Formula & Symmetry & Case & Theory & Remark & Result & measured \\
\hline
ordered AlSe$_{0.5}$S$_{0.5}$ & - & two-dimensional structure & DFT (PBEsol) & - & IP 5.9 eV & - \\
RbPbI2Br & Pmmm & at 1.5 GPa, started as P21/m & HSE06@PBE & - & calculated VBM–CBM gap 2.5 eV & - \\
ZnSiO$_3$ ilmenite & - & - & r2SCAN meta-GGA & - & total energy with respect to the Imm2 structure -85.49 meV/atom & - \\
CuMgAlAs$_2$ & Pmmm, no. 47 & - & SevenNet-l3i5 (machine-learned potential) & - & ΔE$_f$ 0.0 eV atom⁻¹ & - \\
ordered In$_{0.8}$Al$_{0.2}$P & R3m, no. 160 & -1% biaxial strain in the (0001) plane & PET-OMat-S (machine-learned potential) & - & average volume per atom 25 A^3/atom & - \\
NbWSe3S & - & sheet & DFT (PBE) & - & work function 5.4 eV & - \\
LaLuO3 & Pnma & -1.5% uniaxial strain along [010] & PBE+D3 & - & calculated VBM–CBM gap 4.6 eV & LaLuO3 (Pnma): optical gap 5.6 eV (at an unstated temperature, on a single crystal) \\
KAlO$_2$ & Fd$\bar{3}$m, no. 227 & - & DFT-LDA & - & bulk modulus B 101 GPa & - \\
TaRu & P4/mmm, no. 123 & started as Cmmm & TPSS & - & density of states within about 0.2 eV of the Fermi energy 0.992 states/eV per atom; mean Fermi speed 4.960 10⁵ m/s & - \\
Bi$_3$As$_5$ & R3m, no. 160 & - & PBE+D3 & doubtful & density of states within about 0.2 eV of the Fermi energy 0.082 states/eV per atom & - \\
PtNiGe$_2$ & Pmn2$_1$, no. 31 & +0.5% biaxial strain in the (001) plane & r2SCAN meta-GGA & - & density of states within about 0.2 eV of the Fermi energy 0.309 states/eV per atom; strain energy E$_s$ 0.429 meV/atom; mean in-plane stress σ$_∥$ (positive = tensile) 1.088 GPa & - \\
CeLiBi & F$\bar{4}$3m, no. 216 & - & DFT (PBE) & - & net spin moment 0.5 μB per atom & - \\
MoSe$_2$ & - & two-dimensional structure, +0.5% biaxial strain in its plane & DFT (PBEsol) & - & conduction band minimum below the vacuum level 3.9 eV & - \\
LiCuO & I4/mmm, no. 139 & +3.38% shear strain between [110] and [001] & PBEsol+D3(BJ) & - & directionally averaged hole effective mass (harmonic mean) 2.575 m₀; strain energy E$_s$ 0.881 meV/atom; shear stress σ$_s$ 0.762 GPa & - \\
Si$_3$Ge$_2$Sn & P3m1, no. 156 & +3.6% biaxial strain in the (0001) plane, other dimensions held & DFT-LDA & - & lowest zone-center optical phonon frequency (negative if imaginary) 58.40 1/cm & - \\
Cs$_2$GeBrI$_5$ & I4mm, no. 107 & - & PET-OMAD-S (machine-learned potential) & - & average volume per atom 39 A^3/atom & - \\
CsRbZrBr3I3 & C2 & - & WC & doubtful: it includes the strain energy of another functional's geometry & ΔE$_f$ -1.6 eV atom⁻¹ & - \\
Rb$_2$SnI$_6$ & Fm$\bar{3}$m, no. 225 & - & SevenNet-l3i5+D3(BJ) (machine-learned potential) & - & ΔE$_f$ -1.2 eV atom⁻¹ & - \\
HfTi3Se8 & P-4m2 & at 1 GPa & DFT-LDA & - & average volume per atom 20 A^3/atom & - \\
ordered Sn$_{0.5}$Si$_{0.5}$O$_2$ & Pmn2$_1$, no. 31 & - & SCAN & - & CBM effective mass 0.32 m₀ & - \\
Ge5Si & P-3m1 & -3% biaxial strain in the (0001) plane & SCAN & - & strain energy E$_s$ 26.79 meV/atom; mean in-plane stress σ$_∥$ (positive = tensile) -6.914 GPa & - \\
TaTi$_3$Si$_4$ & Pmmm, no. 47 & - & DFT (PBEsol) & - & unit-cell edge length a 3.552 Å; length of lattice vector b 4.332 Å; lattice constant c 7.541 Å; ρ$_{calc}$ 6.252 g/cm^3; average nearest-neighbour interatomic distance 2.582 Å; shortest bond length from Si to its first coordination sphere 2.564 Å & - \\
CdPSe3 & - & sheet, +4% biaxial strain in its plane & PET-MAD-S 1.6+D3(BJ) (machine-learned potential) & without LO-TO splitting & highest phonon wavenumber at q = 0 (without LO–TO splitting) 462 1/cm & - \\
In$_3$V$_3$N$_8$ & Pm, no. 6 & +2.4% biaxial strain in the (001) plane & DFT-LDA & doubtful & directionally averaged hole effective mass (harmonic mean) 1.517 m₀ & - \\
CaMnSSe & R3m, no. 160 & - & DFT (PBEsol) & not the ground state & calculated VBM–CBM gap 0.0 eV & - \\
Mg$_2$FeIrO$_6$ & P2$_1$/c, no. 14 & - & PBE+U & - & maximum local spin moment 4.220 Bohr magnetons & - \\
NbMo$_3$S$_8$ & Pmm2, no. 25 & +4.5% uniaxial strain along [001] & r²SCAN+D3(BJ) & - & average volume per atom 19 A^3/atom & - \\
ordered W$_{0.5}$Mo$_{0.5}$SSe & Pm, no. 6 & -4.5% biaxial strain in the (001) plane & GFN1-xTB (tight binding) & doubtful: it relaxed to a cell whose proportions differ from the given one's by over 8% & CBM effective mass 0.54 m₀ & - \\
NbRuN$_2$ & P$\bar{6}$, no. 174 & at 3 GPa & DFT (PBEsol) & - & calculated VBM–CBM gap 0.0 eV & - \\
HfMoCN & P3m1, no. 156 & - & DFT-LDA & - & average volume per atom 11 A^3/atom & - \\
Pr$_2$Ni$_8$As & Amm2, no. 38 & - & DFT (PBE) & 4f levels left out & calculated E$_g$ sampled on the k-grid (possibly larger than the full-zone gap, set to 0 when less than 0.1 eV) 0.00 eV & - \\
ordered Sn$_{0.25}$Ge$_{0.75}$S$_{0.5}$Se$_{0.5}$ & Imm2, no. 44 & at 2 GPa & DFT (PBE) & - & largest S–ligand distance in the first coordination shell 2.723 Å; volumetric change -7.196 % & - \\